Calculated properties

[r²SCAN+rVV10] bracewellite (CrO(OH)): volume = 8 Å3/atom; vs expt.: CrO(OH) (Pmn21): volume = 7.82 Å³/atom (diffraction)
[r²SCAN+rVV10] CrVS3 [R3c]: calculated VBM–CBM gap = 0.0 eV
[HSEsol] Ba3Bi2Si3O12 [P21/m, no. 11]: calculated VBM–CBM gap = 4.2 eV
[r²SCAN+U] K3U4O12 [P4/nmm, no. 129]: volume = 16 Å3/atom